{"compound": "Cd4Sn3S2Te5", "space_group": "Cm", "method": "GGA-PBEsol", "computed Eg (direct) [eV]": 0.744}
{"compound": "Sc5SeS4", "space_group": "Immm", "method": "PET-OMAD-S (machine-learned potential)", "average volume per atom [Å3/atom]": 17.5}
{"compound": "GaAuNa₂F₆", "space_group": "C2/m, no. 12", "system": "cell parameters taken from Ag₂AuGaF₆", "method": "LDA", "CBM effective mass [m_0]": 0.75}
{"compound": "Pd₂SrO₆", "space_group": "P3̄1m, no. 162", "method": "PET-OMat-S (machine-learned potential)", "incompressibility [GPa]": 87}
{"compound": "Al₂La₈Sb₂SeS₃", "space_group": "C2/m, no. 12", "method": "HISS", "computed VBM–CBM gap [eV]": 0.00}
{"compound": "MgPSe₃", "space_group": "R3̄, no. 148", "method": "GLLB-SC", "CBM effective mass [m_0]": 0.65}
{"compound": "CuV₇", "space_group": "Im3̄m, no. 229", "method": "HSE06", "average volume per atom [Å3/atom]": 12.8}
{"compound": "Rb2Si3Te5", "space_group": "C2/m", "method": "N12", "remark": "doubtful: it includes the strain energy of another functional's geometry", "ΔEf [eV per atom]": -0.19}
{"compound": "Al₂Ru₃Si", "space_group": "Cmmm, no. 65", "system": "biaxial ε∥ = +1.5%, (100) plane", "method": "r2SCAN+rVV10", "density of states within about 0.2 eV of the Fermi energy [states/eV per atom]": 0.569}
{"compound": "GaPrO₃", "space_group": "Pm3̄m, no. 221", "method": "r²SCAN", "average volume per atom [Å3/atom]": 11.4}
{"compound": "Au₂CaSiSe₄", "space_group": "I222, no. 23", "method": "r²SCAN", "hole effective mass (harmonic mean over directions) [m_0]": 0.615}
{"compound": "WSnPt2S8", "space_group": "C2/m", "method": "GGA-PBEsol", "ΔEf [eV per atom]": -0.37}
{"compound": "Ni12AlAs3", "space_group": "P4/mmm", "method": "HSE06", "computed VBM–CBM gap [eV]": 0.00}
{"compound": "CaMg2S3", "space_group": "C2/m", "method": "r²SCAN", "polycrystalline transverse sound velocity [km s⁻¹]": 4.276, "Debye temperature (elastic) [K]": 524.4}
{"compound": "Zr₂Mo₂S₅Te₃", "space_group": "P3m1, no. 156", "method": "rVV10", "density of states within about 0.4 eV of the Fermi energy [states/eV per atom]": 0.451, "modulus of rigidity (Hill average) [GPa]": 14.78, "Young's modulus E in the Hill approximation [GPa]": 39.70, "stiffness matrix element C11 [GPa]": 93.31, "stiffness matrix element C12 [GPa]": 55.44, "stiffness matrix element C13 [GPa]": 15.07}
{"compound": "CH₃N₃O₂S", "space_group": "P1̄, no. 2", "system": "uniaxial strain ε = +3% along [001]", "method": "HSE06+D3", "a [Å]": 5.715, "b [Å]": 5.854, "c [Å]": 7.901, "mass per unit volume [g/cm3]": 1.747, "mean nearest-neighbor separation [Å]": 1.210, "minimum first-shell coordination distance d_min of C [Å]": 1.088, "experiment": "CH3N3O2S (P-1): a = 5.624, b = 5.95, c = 7.633 Å (single crystal, 120 K, single-crystal X-ray diffraction, on the paper's own axes)"}
{"compound": "Sn₅Ag₃", "space_group": "Pmmm, no. 47", "method": "GGA-PBEsol", "modulus of rigidity (Hill average) [GPa]": 12.66, "Young's modulus E in the Hill approximation [GPa]": 35.79, "ν_VRH": 0.413, "aggregate compressional wave velocity VP [km s⁻¹]": 3.181, "polycrystalline transverse sound velocity [km s⁻¹]": 1.222, "Debye temperature (elastic) [K]": 146.3}
{"compound": "Cs2InSb", "space_group": "P21/m", "system": "+0.5% uniaxial strain along [010]", "method": "GGA-PBEsol", "E_strain [meV per atom]": 0.094, "uniaxial stress (tension positive) [GPa]": 0.127}
{"compound": "Pd₃V", "space_group": "Pm3̄m, no. 221", "system": "biaxial ε∥ = +1%, (001) plane", "method": "r²SCAN", "mass per unit volume [g/cm3]": 10.47, "mean nearest-neighbor separation [Å]": 2.738, "minimum first-shell coordination distance d_min of V [Å]": 2.738, "maximum distance from V to its first-shell neighbors [Å]": 2.769}
{"compound": "AlInO₃", "space_group": "R3c, no. 161", "method": "GW (G₀W₀@r2SCAN)", "computed VBM–CBM gap [eV]": 4.53}
{"compound": "SnAl₇Ir₂Ba₂", "space_group": "P2/m, no. 10", "method": "HSE06", "density of states within about 0.4 eV of the Fermi energy [states/eV per atom]": 0.191}
{"compound": "CrSi", "space_group": "P2₁3, no. 198", "system": "biaxial ε∥ = +3%, (111) plane", "method": "GGA-PBEsol", "average volume per atom [Å3/atom]": 12.2, "experiment": "unstrained CrSi (P213): volume 12.33 Å³/atom (diffraction)"}
{"compound": "CuPd₂Ta", "space_group": "I4/mmm, no. 139", "method": "HISS", "incompressibility [GPa]": 221}
{"compound": "SnGa4S7", "space_group": "Pc", "method": "GGA-PBEsol", "CBM effective mass [m_0]": 0.36}